UGeTe [I4/mmm], (100) surface, 6.1 Å film by DFT-LDA => electron work function 4.1 eV
Pd3Se [Cmcm], N substituting for Se, 1 in 8 by r2SCAN-L => DOS near E_F (about ±0.4 eV) 0.644 states/eV per atom
Ge1 O6 Ti2 [P4_2/mnm], bismuth-for-titanium substitution (BiTi), substituted fraction x = 1/8 by r2SCAN meta-GGA => unit-cell parameter a 4.574 Å, cell length c 8.954 Å, average distance from the impurity site to the 6 nearest atoms 2.159 Å, volumetric strain based on volume per atom 3.465 %
strontium dialuminate [C2/c], arsenic-for-oxygen substitution (AsO) (site 1 of 4), substituted fraction x = 1/28 by r2SCAN meta-GGA => calculated largest energy gap near the Fermi level 1.155 eV, calculated highest occupied to lowest unoccupied eigenvalue gap 1.125 eV; vs experiment: SrAl4O7 (C2/c): optical gap = 5.11 eV (powder, doped with 15% Dy3+, combustion synthesis, UV absorption)
3R-Y2Ni7 by DFT (PBEsol) => DOS near E_F (about ±0.4 eV) 1.024 states/eV per atom, spin polarization near the Fermi level -15.44 %, max. atomic spin moment m_s 0.292 Bohr magnetons; vs experiment: ordered moment = 0.06 μB (polycrystal, for Ni, 4 K, SQUID magnetisation at 50 kOe)
YGaN2 [P3m1] by DFT (PBEsol) => average electron effective mass 0.14 m_0
Cu2 Ga1 Y2(010) slab [C2/c], 8.1 Å thick film by DFT-LDA (remark: doubtful: it includes the strain energy of another functional's geometry) => surface energy σ 1.7 J/m2
hafnium germanate [P4/nbm] by DFT (PBEsol) => average volume per atom 10 Å^3/atom; vs experiment: HfGeO4 (I41/a): volume = 10.34 Å³/atom (diffraction)